| compound | symmetry | system | theory | remark | calculated bandgap energy [eV] | experiment |
|---|---|---|---|---|---|---|
| KSbSe2 | P-1 | - | r2SCAN | - | 1.75 | - |
| monoclinic chlorate of potash | - | - | r2SCAN | - | 5.98 | band gap 8.0 eV (reflection and photoemission yield spectra) |
| Cs2TlAgBr6 | Fm-3m | on the r2SCAN+rVV10 structure | HSE06 with spin-orbit coupling | - | 0.00 | band gap 0.95 eV |
| Ba6SbB3S12 | P2_1/c | - | r2SCANh | - | 3.43 | - |
| zinc-blende aluminum phosphide | F-43m | on the r2SCAN structure | HSE06 with spin-orbit coupling | - | 2.26 | band gap 2.41 eV (zincblende, 298 K, indirect) |
| orthorhombic antimony triselenide | - | - | optB88-vdW | - | 0.81 | band gap 1.2 eV (300 K) |
| CsSmCdSe3 | Cmcm | - | HSE06+D3 | 4f levels left out | 2.97 | band gap 2.47 eV (single crystal, (010) face) |
| Cu3SbSe3 | Pnma | - | PBE | - | 0.51 | optical gap 0.95 eV (roughly, from a Tauc plot for an indirect gap, at room temperature, by optical absorption, on a powder) |
| cesium tetrachloromercurate (Cs2HgCl4) | Pnma | - | B3LYP | - | 4.57 | - |
| BaSm2Ti4O12 | Pm | - | r2SCAN0 | 4f levels left out | 4.90 | - |
| orthorhombic lanthanum rhodate | - | on the r2SCAN structure | r2SCAN0 | - | 3.20 | band gap 1.6 eV |
| CsInCl3 | I4/m | - | B3LYP | - | 3.29 | optical gap 3.0 eV (charge-ordered distorted double perovskite, 300 K, optical absorbance) |
| chalcopyrite CuAlS2 | I-42d | - | r2SCAN+D3 | - | 2.27 | band gap 3.45 eV |
| perovskite potassium cobalt fluoride | - | - | r2SCAN | - | 1.86 | - |
| PbCl2-type barium bromide | - | on the r2SCAN+rVV10 structure | QSGW | - | 7.67 | - |
| tetragonal sodium thioantimonate | P-42_1c | - | HSE06, corrected for spin-orbit coupling | - | 3.16 | - |